Computed values

SnSi5 in I-4m2 by DFT (r2SCAN) → CBM effective mass 0.28 m0
RuC4O4 in Ibam by rVV10 (remark: without LO-TO splitting) → ω_max(Γ) 2090 1/cm
AgCd2GaSe4 in I-42m by hybrid DFT (HSE06) → theoretical E_g (direct) 1.433 eV [experiment: AgCd2GaSe4 (Pmn21): band gap 1.7 eV (293 K, optical absorption edge)]
MoPt2-type VPt2 by WC (remark: without LO-TO splitting) → ω_max(Γ) 238 1/cm